Calculated properties

We ran optB86b-vdW on Ta2VSi6 [C222] and found that its near-Fermi-level density of states (DOS, window half-width ≈ 0.2 eV) is 0.422 states/eV per atom.
When PtIrGeSi [Pm, #6] is calculated with DFT (PBEsol), the near-Fermi-level density of states (DOS, window half-width ≈ 0.2 eV) is 0.160 states/eV per atom.
We ran DFT (PBE) on CdHf [P4/nmm, #129] and found that its in-plane ρλ product is 14.16 10⁻¹⁶ Ω m² and its (ρλ)_c is 19.17 10⁻¹⁶ Ω m².
When SnTiSr$_{2}$O$_{6}$ [P4/mmm, #123] (P4/mmm ordering, 67% unlike pairs) is calculated with DFT (PBEsol), the average volume per atom is 12.6 A^3/atom.
We ran DFT (PBE) on GaInSb$_{2}$ [P3m1, #156] and found that its crystallographic density D$_{x}$ is 5.342 g/cm³, its ⟨d$_{NN}$⟩ is 2.759 Å, its a is 4.534 Å, its c-axis lattice parameter is 14.94 Å and its avg. NN distance at the Sb site (4 neighbors) is 2.787 Å.
Measurements on Si0.5Ge0.5 (diamond-type random alloy, Fd-3m) find a highest zone-centre phonon of 490 cm⁻¹ (film, 300 K, Raman scattering). When SiGe [P3m1] (+3.6% uniaxial strain along [11-20], other dimensions held) is calculated with PET-OMat-S (machine-learned potential) (remark: without LO-TO splitting), the highest phonon wavenumber at q = 0 (without LO–TO splitting) is 451 cm^-1.
When BiLiF$_{6}$ [R$\bar{3}$, #148] is calculated with DFT (PBE), the theoretical band gap is 2.68 eV.
We ran Stillinger-Weber (force field) on a two-dimensional (2D) nanosheet of MoSeTe (uniaxial strain of +1.5% in the sheet plane, transverse to the shortest primitive vector, no Poisson relaxation) (remark: without LO-TO splitting) and found that its highest phonon wavenumber at q = 0 (without LO–TO splitting) is 379 cm^-1.